First-principles data

At the hybrid DFT (HSE06) level, Zn₄CuCa₂Ge₃ (C222, #21) shows a density of states within about 0.4 eV of the Fermi energy of 0.214 states/eV per atom. According to DFT-PBEsol, a neutral carbon vacancy defect in Ge₄SiC (I-4m2, #119) (30-atom cell, from the pure elements) has a formation enthalpy of -1.17 eV. At the PBEsol+D3 level, tellurium substituting for antimony (site 1 of 2) in Ga₇As₅Sb₂ (Cm, #8) (1 in 6) (remark: doubtful: it includes the strain energy of another functional's geometry) shows an energy of substitution of 0.12 eV. According to HSE12, a HgMg₂S₃(010) slab (Fdd2, #43) (12.1 Å film) has an electron affinity χ of 3.69 eV. At the r2SCAN+rVV10 level, Ta₂PtTe₂Se₄ (C2/m, #12) shows an enthalpy of formation of -0.65 eV per atom. According to DFT (r2SCAN), a ZnIr₂Hf(110) slab (Fm-3m, #225) (4.4 Å film) (remark: doubtful) has a density of states within about 0.2 eV of the Fermi energy of 0.503 states/eV per atom. According to DFT (r2SCAN), niobium substituting for titanium in PtTiSi (Pnma, #62) (1 in 8) has an energy of substitution of 0.61 eV. According to PET-OMat-S (machine-learned potential), GaAuSc (P-62m, #189) has a K_0 of 100 GPa. At the HSE06+D3(BJ) level, Sn7ZnO8 (Amm2) shows a calculated largest gap near E_F of 1.195 eV and a calculated ε(lowest unoccupied) − ε(highest occupied) of 1.195 eV. At the BEEF-vdW level, tin substituting for gallium in a sheet of AlGaSe₃ (1 in 6) shows an electron affinity χ of 5.58 eV. According to HSE06+D3(BJ), Li substituting for S in GaS (R-3m) (1 in 14) has a calculated largest gap near E_F of 1.408 eV and a calculated ε(lowest unoccupied) − ε(highest occupied) of 0.000 eV. When GaS (3-layer polytype, R-3m) is measured, the band gap is 2.55 eV (film, room-temperature photoluminescence). At the PET-OMat-S (machine-learned potential) level, the (100) surface of Mn3Zn2Ga2 (C2/m) (13.4 Å film) shows a γ_surf of 1.15 J/m².